At the MS0 level, La₂NiZn (Amm2, orthorhombic) (+3% (001) biaxial strain, out-of-plane dimension fixed) shows a mean density of states in a window of roughly ±0.2 eV centred on EF of 0.896 states/eV per atom and a Fermi velocity averaged over the Fermi surface of 2.438 10⁵ m/s.
At the rVV10 level, Se₂V₃ (I4/mmm, tetragonal) shows a mean density of states in a window of roughly ±0.2 eV centred on EF of 0.693 states/eV per atom, a Voigt–Reuss–Hill shear modulus of 34.47 GPa, a Young's modulus (Voigt–Reuss–Hill average) of 88.72 GPa, a C11 of 240.5 GPa, a C12 of 70.56 GPa and a C13 of 17.27 GPa.
According to r²SCAN+SOC, SbSnTi₂Zr₂ (I4mm, tetragonal) has a mean density of states in a window of roughly ±0.2 eV centred on EF of 0.780 states/eV per atom.
At the WC level, Co₂NiW (P4/mmm, tetragonal) shows a mean density of states in a window of roughly ±0.2 eV centred on EF of 0.535 states/eV per atom and a Fermi velocity averaged over the Fermi surface of 2.341 10⁵ m/s.
According to WC, Nb3Pd (Cmmm) (remark: doubtful) has a mean density of states in a window of roughly ±0.2 eV centred on EF of 0.871 states/eV per atom.
According to r2SCAN meta-GGA, Ta3ZrW2C3 (P3m1) has a mean density of states in a window of roughly ±0.2 eV centred on EF of 0.454 states/eV per atom.
According to WC, AuTa (Cmme, orthorhombic) has a mean density of states in a window of roughly ±0.2 eV centred on EF of 0.702 states/eV per atom and a Fermi velocity averaged over the Fermi surface of 4.834 10⁵ m/s.
At the rVV10 level, GeSSc₂Te₃ (R3m, rhombohedral) (-1% biaxial strain parallel to (0001)) shows a mean density of states in a window of roughly ±0.2 eV centred on EF of 0.270 states/eV per atom, an E(ε) − E(0) of 1.655 meV/atom and an average of the two in-plane principal stresses (tension taken as positive) of -0.991 GPa.
According to HSE12, CN₃V₄ (P2/m, monoclinic) (lattice parameters set to Nb₄CN₃ values) has a mean density of states in a window of roughly ±0.2 eV centred on EF of 0.281 states/eV per atom.
According to GGA-PBEsol, InAuNiSn (P3m1) (+1.5% biaxial strain in the (11-20) plane, other dimensions held) has a mean density of states in a window of roughly ±0.2 eV centred on EF of 0.532 states/eV per atom, a Fermi velocity averaged over the Fermi surface of 7.280 10⁵ m/s, an isotropically averaged Drude plasma energy of 6.796 eV, a (ρλ)_avg over directions of 9.171 10⁻¹⁶ Ω m² and an average of the two in-plane principal stresses (tension taken as positive) of 3.416 GPa.
According to HSE06 hybrid DFT, TiAuIn2 (P4/mmm) has a mean density of states in a window of roughly ±0.2 eV centred on EF of 0.462 states/eV per atom, a Fermi velocity averaged over the Fermi surface of 5.269 10⁵ m/s, a Voigt–Reuss–Hill shear modulus of 43.44 GPa, a Young's modulus (Voigt–Reuss–Hill average) of 115.0 GPa, a C11 of 155.2 GPa and a C12 of 85.46 GPa.
At the HSE06 hybrid DFT level, CuHf₃Zn₂ (P4/mmm, tetragonal) shows a mean density of states in a window of roughly ±0.2 eV centred on EF of 0.646 states/eV per atom, a Voigt–Reuss–Hill shear modulus of 46.29 GPa, a Young's modulus (Voigt–Reuss–Hill average) of 123.2 GPa, a C11 of 152.3 GPa, a C12 of 102.8 GPa and a C13 of 108.8 GPa.
At the GGA-PBEsol level, B₄NbTa₂Zr (Pmm2, orthorhombic) shows a mean density of states in a window of roughly ±0.2 eV centred on EF of 0.239 states/eV per atom, a Voigt–Reuss–Hill shear modulus of 197.9 GPa, a Young's modulus (Voigt–Reuss–Hill average) of 474.0 GPa, a ν_VRH of 0.198, a vL (polycrystal) of 7.062 km/s and a transverse sound velocity vt of the polycrystalline aggregate of 4.335 km/s.
At the GGA-PBEsol level, N₄RuVZr₂ (P3m1, trigonal) (lattice parameters set to Zr₂NbVN₄ values) shows a mean density of states in a window of roughly ±0.2 eV centred on EF of 0.529 states/eV per atom.
At the DFT-LDA level, C₃Si₅ (R3m, rhombohedral) ([0001] axis strained uniaxially by -1%) shows a mean density of states in a window of roughly ±0.2 eV centred on EF of 0.159 states/eV per atom.
According to HISS, AlCo₂Mn (Fm-3m, cubic) (remark: doubtful: the average over energy may be far from the value at the Fermi level itself, and can even change the other way) has a mean density of states in a window of roughly ±0.2 eV centred on EF of 0.236 states/eV per atom.
According to MS-PBEl, Ag3In (P63/mmc) has a mean density of states in a window of roughly ±0.2 eV centred on EF of 0.298 states/eV per atom.
At the GGA-PBEsol level, fcc iridium (under uniaxial strain of +1.6% in the [110] direction, other dimensions fixed) shows a mean density of states in a window of roughly ±0.2 eV centred on EF of 0.925 states/eV per atom, a Fermi velocity averaged over the Fermi surface of 7.800 10⁵ m/s, an isotropically averaged Drude plasma energy of 10.57 eV, a (ρλ)_avg over directions of 3.713 10⁻¹⁶ Ω m², an E(ε) − E(0) of 7.926 meV/atom and a longitudinal stress in uniaxial tension (+) or compression (−) of 10.94 GPa. Experiment gives Ir (Fm-3m) a product of resistivity and mean free path of 3.8 10⁻¹⁶ Ω m² (film, 295 K, by Fuchs' model, Fuchs-Sondheimer fit of resistivity against thickness).
At the WC level, Nb₂Ni (I4/mcm, tetragonal) (+2.4% (100) biaxial strain, out-of-plane dimension fixed) shows a mean density of states in a window of roughly ±0.2 eV centred on EF of 1.243 states/eV per atom.
At the WC+SOC level, Be5Ti (P6/mmm) (on the lattice of Be5Zr) shows a mean density of states in a window of roughly ±0.2 eV centred on EF of 0.355 states/eV per atom.
According to WC, Ga₃Y (Pm-3m, cubic) (lattice parameters set to YAl₃ values) has a mean density of states in a window of roughly ±0.2 eV centred on EF of 0.409 states/eV per atom and a Fermi velocity averaged over the Fermi surface of 7.596 10⁵ m/s.
According to optB86b-vdW, SnTi₂V (P4/mmm, tetragonal) (lattice parameters set to Ti₂TaSn values) has a mean density of states in a window of roughly ±0.2 eV centred on EF of 0.924 states/eV per atom and a Fermi velocity averaged over the Fermi surface of 2.661 10⁵ m/s.
At the GGA-PBEsol level, WPtCd (P4/nmm) (+1.5% biaxial strain in the (001) plane) shows a mean density of states in a window of roughly ±0.2 eV centred on EF of 0.495 states/eV per atom, an E(ε) − E(0) of 8.999 meV/atom and an average of the two in-plane principal stresses (tension taken as positive) of 5.213 GPa.
According to HSE06 hybrid DFT, NbPd₂ (Immm, orthorhombic) (pressurized to 4 GPa) has a mean density of states in a window of roughly ±0.2 eV centred on EF of 0.476 states/eV per atom and a Fermi velocity averaged over the Fermi surface of 6.906 10⁵ m/s.